Computed values

* β-KBiS$_{2}$: DFT (LDA) elastic constant C33 73.03 GPa, elastic constant C44 34.68 GPa, Poisson's ratio (Hill average) 0.266, longitudinal speed of sound in a polycrystal 4.135 km/s, transverse speed of sound in a polycrystal 2.334 km/s, elastic Debye temperature 261.4 K
* CsNaSeO$_{4}$ [P$\bar{3}$m1]: AM05 volume 18.6 Å³ per atom
* δ-HAlO$_{2}$ [Pnnm]: MACE-MPA-0+D3(BJ) (machine-learned potential) shear modulus (Hill average) 156.1 GPa, Young's modulus (Hill average) 379.6 GPa, energy relative to the Pnma structure 19.95 meV/atom [measured: HAlO2 (Pmn21): shear modulus 145.2 GPa (single crystal, Brillouin scattering)]
* FeB$_{4}$ [Pnnm], at p = 5 GPa: RPBE density of states within about 0.2 eV of the Fermi level 0.339 states/eV per atom
* SiSe$_{2}$ [P$\bar{3}$m1]: hybrid DFT (HSE06) calculated band gap 1.00 eV [measured: SiSe2 (phase not stated): band gap 2.4 eV]
* zinc-blende SiC: DFT-PBE energy relative to the R3m structure 0.51 meV/atom
* Sc3Al5N8 [Pm]: hybrid DFT (HSE06) calculated band gap 4.58 eV
* Li$_{2}$NbBiO$_{6}$ [R$\bar{3}$]: SevenNet-0 (machine-learned potential) (remark: without LO-TO splitting) highest zone-center phonon frequency 695 cm⁻¹
* MoAl3 [I4/mmm], +1.6% uniaxial strain along [110], other dimensions held: DFT (r2SCAN) density of states within about 0.2 eV of the Fermi level 0.702 states/eV per atom, mean Fermi velocity 3.419 10⁵ m/s, energy relative to the unstrained cell 3.746 meV/atom, uniaxial stress, positive in tension 4.992 GPa
* PtNiSi [F$\bar{4}$3m]: WC density of states within about 0.2 eV of the Fermi level 0.598 states/eV per atom, mean Fermi velocity 6.748 10⁵ m/s
* YScInN$_{3}$ [P$\bar{3}$m1], +1% (0001) biaxial strain: DFT-PBE calculated band gap 0.66 eV
* Sn5SeTe4 [I4/mmm]: rev-vdW-DF2 elastic constant C44 15.91 GPa, Poisson's ratio (Hill average) 0.232, longitudinal speed of sound in a polycrystal 3.609 km/s, transverse speed of sound in a polycrystal 2.133 km/s, elastic Debye temperature 220.3 K
* CuAu-ordered GaAlAs2 [P-4m2]: GFN1-xTB (tight binding) energy relative to the Cm structure -12.38 meV/atom
* InGaAl2O6 [R3]: MACE-MPA-0 (machine-learned potential) elastic constant C44 89.44 GPa, Poisson's ratio (Hill average) 0.281, longitudinal speed of sound in a polycrystal 7.618 km/s, transverse speed of sound in a polycrystal 4.203 km/s, elastic Debye temperature 647.9 K
* Cd$_{4}$HgS$_{5}$ [P3m1], uniaxial strain ε = -0.8% along [0001]: DFT-PBEsol hole mass (harmonic mean over directions) 0.257 m_e, energy relative to the unstrained cell 0.393 meV/atom, uniaxial stress, positive in tension -0.510 GPa
* brannerite-type ZnV$_{2}$O$_{6}$, uniaxial strain ε = -3.6% along [010]: DFT (LDA) calculated band gap 2.19 eV [measured: unstrained ZnV2O6 (C2/m): band gap 2.09 eV (powder, diffuse reflectance)]
* WMo$_{2}$N$_{3}$ [P$\bar{3}$m1], +0.8% (0001) biaxial strain: LAK density of states within about 0.4 eV of the Fermi level 0.446 states/eV per atom
* TaMoCo$_{3}$Ni$_{3}$ [Pm]: DFT-PBE density of states within about 0.2 eV of the Fermi level 0.720 states/eV per atom
* In$_{5}$Sn [R32], +2% (0001) biaxial strain: DFT-PBEsol mean in-plane stress, positive in tension 0.787 GPa
* Sr2Mn7F18 [P-1]: DFT (r2SCAN) net magnetic moment 0.18 μB per atom
* Na$_{2}$ClBr [R$\bar{3}$m]: SevenNet-0 (machine-learned potential) bulk modulus 21 GPa
* SrBi2Ta2O9 [I4/mmm]: PET-OMat-S (machine-learned potential) volume 13.9 Å³ per atom [measured: volume 13.85 Å³/atom (diffraction)]
* Mo$_{2}$S$_{3}$Se [P3m1], ε = -3% along [0001], all other strain components zero: PBE0@PBE calculated band gap 1.61 eV [measured: Mo2S3Se (alloy, P63/mmc): optical gap 1.79 eV (1 layer, photoluminescence)]
* L10 PdNi [P4/mmm]: DFT-PBEsol lowest optical phonon at the zone centre (negative if imaginary) 193.7 cm⁻¹
* Na$_{2}$TiO$_{3}$ [C2/c], uniaxial strain ε = -0.5% along [001]: DFT (r2SCAN) calculated smallest direct gap 3.841 eV
* Ga$_{3}$AlP$_{3}$Sb [Pmm2]: DFT (r2SCAN) volume 22.2 Å³ per atom
* HfSiC2 [P63mc], +1.5% biaxial strain in the (0001) plane, other dimensions held: PET-OMAD-S (machine-learned potential) energy relative to the unstrained cell 6.699 meV/atom, mean in-plane stress, positive in tension 5.314 GPa
* CaSc$_{2}$Si$_{2}$ [P4mm]: PET-OMAD-S+D3(BJ) (machine-learned potential) formation energy -0.21 eV per atom
* Cd$_{6}$S$_{5}$Se [P3m1]: DFT-PBEsol lowest optical phonon at the zone centre (negative if imaginary) 23.99 cm⁻¹
* Mg$_{3}$PSb [P3m1]: DFT-PBEsol (remark: doubtful) static dielectric constant 26.1
* La$_{2}$Au$_{2}$GeIn [P3m1]: WC density of states within about 0.2 eV of the Fermi level 0.661 states/eV per atom
* SnSi$_{4}$ [C2/m]: PET-OMat-S (machine-learned potential) volume 23.0 Å³ per atom